{"compound": "HfTi5N6", "space_group": "P-1, triclinic", "system": "-1.2% (100) biaxial strain", "method": "DFT (r2SCAN)", "longest Hf bond length in the first coordination shell [Å]": 2.182, "lattice strain perpendicular to the (100) planes [%]": 0.538}
{"compound": "DyNi2Ga3", "space_group": "P6/mmm", "method": "DFT-PBE", "formation energy per atom [eV atom⁻¹]": -0.56}
{"compound": "MgAg2SiO4", "space_group": "I-4, tetragonal", "method": "HSE06@PBE", "calculated lowest direct bandgap [eV]": 2.682}
{"compound": "CaFeO2", "space_group": "P4/mmm, tetragonal", "method": "DFT (LDA)", "calculated band gap [eV]": 0.00}
{"compound": "tetragonal molybdenum dioxide", "system": "-3% [110] uniaxial strain", "method": "DFT-PBE", "calculated band gap [eV]": 0.00}
{"compound": "rock salt zirconium carbide", "space_group": "Fm-3m, cubic", "observed": "shear modulus = 165 GPa (NaCl type), Young's modulus = 400 GPa (ceramic, typical value), C11 = 472 GPa (cubic, single crystal, 298 K), C12 = 98.7 GPa (cubic, single crystal, 298 K)", "method": "DFT-PBEsol", "DOS within ~0.2 eV of EF [states/eV per atom]": 0.153, "avg. Fermi velocity vF [10⁵ m/s]": 5.655, "Hill shear modulus [GPa]": 174.1, "Young's modulus (Voigt–Reuss–Hill average) [GPa]": 420.1, "elastic modulus C11 [GPa]": 506.5, "elastic modulus C12 [GPa]": 104.7}
{"compound": "InGaO3", "space_group": "R-3, rhombohedral", "system": "-0.8% (0001) biaxial strain", "method": "DFT-PBEsol", "a-axis length [Å]": 5.200, "length of lattice vector c [Å]": 14.22, "ρ [g/cc]": 6.958, "average distance from each atom to its closest neighbor [Å]": 1.980, "shortest O–neighbor distance in the first coordination shell [Å]": 1.950, "longest O bond length in the first coordination shell [Å]": 2.273}
{"compound": "ordered GaSe0.5S0.5", "system": "nanosheet", "method": "revTPSS", "calculated lowest direct bandgap [eV]": 2.600}
{"compound": "NbMoSSe3", "space_group": "P3m1, trigonal", "system": "+2% [1-100] uniaxial strain", "method": "DFT-PBE", "DOS within ~0.2 eV of EF [states/eV per atom]": 0.459}
{"compound": "hafnium silicate", "space_group": "F-43m, cubic", "method": "DFT-PBE", "remark": "doubtful", "orientationally averaged effective hole mass (harmonic average) [m_e]": 1.980}
{"compound": "HfPdSe4", "space_group": "P2/m", "method": "r2SCAN+rVV10", "DOS within ~0.2 eV of EF [states/eV per atom]": 0.187}
{"compound": "Zn2PbSn", "space_group": "Pm, monoclinic", "system": "+1% (001) biaxial strain", "method": "MACE-MPA-0 (machine-learned potential)", "remark": "doubtful", "total energy per atom referenced to zero strain [meV/atom]": 0.605, "mean in-plane stress (negative in compression) [GPa]": 0.399}
{"compound": "CoNiSnSi", "space_group": "P4mm, tetragonal", "method": "DFT-PBE", "remark": "doubtful: it includes the strain energy of another functional's geometry", "formation energy per atom [eV atom⁻¹]": -0.07}
{"compound": "RbLaF4", "space_group": "R-3m, rhombohedral", "observed": "RbLaF4 (Pnma): volume = 16.84 Å³/atom (295 K, diffraction)", "method": "DFT (LDA)", "mean atomic volume [Å³ per atom]": 17.7}
{"compound": "MgGeO2", "space_group": "P4mm, tetragonal", "method": "DFT (r2SCAN)", "calculated band gap [eV]": 1.47}
{"compound": "HfMoC2", "space_group": "R-3m, rhombohedral", "method": "DFT (LDA)", "DOS within ~0.2 eV of EF [states/eV per atom]": 0.319, "avg. Fermi velocity vF [10⁵ m/s]": 5.131}
{"compound": "Al3PAs2", "space_group": "Imm2, orthorhombic", "method": "revPBE", "remark": "without LO-TO splitting", "top zone-centre optical mode [cm^-1]": 403}
{"compound": "cubic SrTiO3", "space_group": "Pm-3m", "system": "+1.5% uniaxial strain along [111]", "observed": "unstrained SrTiO3 (Pm-3m): volume = 11.91 Å³/atom (diffraction)", "method": "DFT-PBEsol", "mean atomic volume [Å³ per atom]": 11.9}
{"compound": "GaSb", "space_group": "I-4m2", "observed": "GaSb (zincblende, F-43m): band gap = 0.7 eV (300 K)", "method": "DFT (r2SCAN)", "calculated band gap [eV]": 0.00}
{"compound": "CdHg3Zn2S6", "space_group": "P3m1, trigonal", "method": "PET-MAD-S 1.6 (machine-learned potential)", "Hill shear modulus [GPa]": 17.97, "Young's modulus (Voigt–Reuss–Hill average) [GPa]": 49.08, "elastic modulus C11 [GPa]": 81.14, "elastic modulus C12 [GPa]": 49.39, "elastic modulus C13 [GPa]": 45.12, "elastic modulus C33 [GPa]": 109.4}
{"compound": "Sn2ZrTiO6", "space_group": "P4mm, tetragonal", "system": "pressure: 2 GPa", "method": "DFT-PBE", "a-axis length [Å]": 5.574, "length of lattice vector c [Å]": 4.453, "ρ [g/cc]": 5.670, "average distance from each atom to its closest neighbor [Å]": 2.005, "shortest O–neighbor distance in the first coordination shell [Å]": 1.723, "longest O bond length in the first coordination shell [Å]": 2.101}
{"compound": "ordered Sc0.5Al0.5N", "space_group": "Pna21, orthorhombic", "system": "-0.75% (100) biaxial strain", "method": "DFT-PBEsol", "static εr": 13.9}
{"compound": "gamma-pentaniobium trisilicide", "system": "biaxially strained by -3% in the (11-20) plane, cell otherwise fixed", "observed": "unstrained Nb5Si3 (I4/mcm): band gap = 0 eV (metallic, no gap)", "method": "DFT-PBEsol", "calculated band gap [eV]": 0.00}
{"compound": "Ta2NbWCo12", "space_group": "I4/mmm, tetragonal", "system": "-0.8% (001) biaxial strain", "method": "DFT-PBE", "DOS within ~0.4 eV of EF [states/eV per atom]": 0.965}
{"compound": "MgCl2", "space_group": "Fm-3m", "observed": "MgCl2 (P-3m1): volume = 22.68 Å³/atom (diffraction)", "method": "PET-MAD-S 1.6+D3(BJ) (machine-learned potential)", "mean atomic volume [Å³ per atom]": 20.7}
{"compound": "AgCu2Sn", "space_group": "Pmm2", "method": "DFT-PBEsol", "remark": "doubtful", "DOS within ~0.2 eV of EF [states/eV per atom]": 0.276}
{"compound": "PbGe2Si5", "space_group": "R3m", "method": "GFN1-xTB (tight binding)", "mean atomic volume [Å³ per atom]": 24.7}
{"compound": "Cs4MnCu3F12", "space_group": "Im-3m", "method": "PBE+U", "formation energy per atom [eV atom⁻¹]": -2.46}
{"compound": "ordered Si1.5Ge0.5C", "space_group": "P3m1, trigonal", "system": "pressure: 4 GPa", "method": "DFT (r2SCAN)", "DOS within ~0.2 eV of EF [states/eV per atom]": 0.230}
{"compound": "Sr3Hf2SnO9", "space_group": "P4/mmm, tetragonal", "system": "sheared by +1.8% between the [110] and [001] axes", "method": "DFT (r2SCAN)", "effective mass of electrons [m_e]": 0.43}
{"compound": "ordered Hf0.75Zr0.25O2", "space_group": "Pmm2, orthorhombic", "method": "DFT-PBE", "mean atomic volume [Å³ per atom]": 11.2}
{"compound": "RuRh", "space_group": "Cmmm", "method": "DFT-PBE", "remark": "doubtful: it includes the strain energy of another functional's geometry", "formation energy per atom [eV atom⁻¹]": 0.41}